Simulation summary

| Crystal | Space group | Case | Method | Remark | Calculated E_gap [eV] | experiment |
|---|---|---|---|---|---|---|
| NbPSe | Immm | - | PBE | - | 0.00 | - |
| Ni6Pt | C2/m, monoclinic | (100) surface, 15.0 Å thick layer | PBEsol | - | 0.00 | - |
| LiNbO3 (LN) | C2/c, monoclinic | - | PBE0@PBE | - | 6.34 | LiNbO3 (R3c): band gap 4.0 eV (approximate value) |
| β-mercuric sulfide | - | - | HSE06 | - | 0.46 | HgS (F-43m): optical gap 0.54 eV (film, absorption edge from transmission and reflection) |
| Ga4PN3 | P-43m, cubic | - | r2SCAN | doubtful: so small a gap may close between the k-points | 0.10 | - |
| GeSc2SeTe2S | Imm2 | - | AM05 | - | 0.00 | - |
| PdCo | Pmmm, orthorhombic | (110) surface, 4.2 Å thick layer | PBEsol | - | 0.00 | bulk Pd0.5Co0.5 (alloy): band gap 0 eV (metallic, no gap) |
| ordered In0.5Ga0.5S | Pmn21, orthorhombic | - | GW (G0W0@PBE) | - | 2.16 | - |
| Al2Ga2InAs5 | Cm, monoclinic | - | r2SCAN | - | 1.03 | - |
| HfNCl (hafnium nitride chloride) | Pmmn, orthorhombic | isolated sheet, number of layers: 1 | GLLB-SC | - | 3.83 | bulk HfNCl (β, R-3m): band gap 3.5 eV (indirect, approximate) |
| wurtzite ZnTe | P63mc | (10-10) surface, 14.8 Å film | HSE06@PBE | - | 2.48 | ZnTe (P63mc): band gap 2.3 eV (nanostructure, micro-photoluminescence of single nanowires at room temperature) |
| Mo3TlTe3 | P63/m | (10-10) surface, 8.4 Å film | HSEsol | - | 0.00 | - |
| WNi | P4/mmm | - | r2SCAN | - | 0.00 | - |
| high quartz (silicon dioxide) | - | - | r2SCAN | - | 6.29 | SiO2 (amorphous): band gap 9.1 eV |
| ZnCdAs2S6 | C2, monoclinic | - | PBE+D3(BJ) | - | 1.51 | - |
| chalcopyrite cadmium germanium arsenide | - | - | HSE06+D3(BJ) | - | 0.51 | band gap 0.57 eV |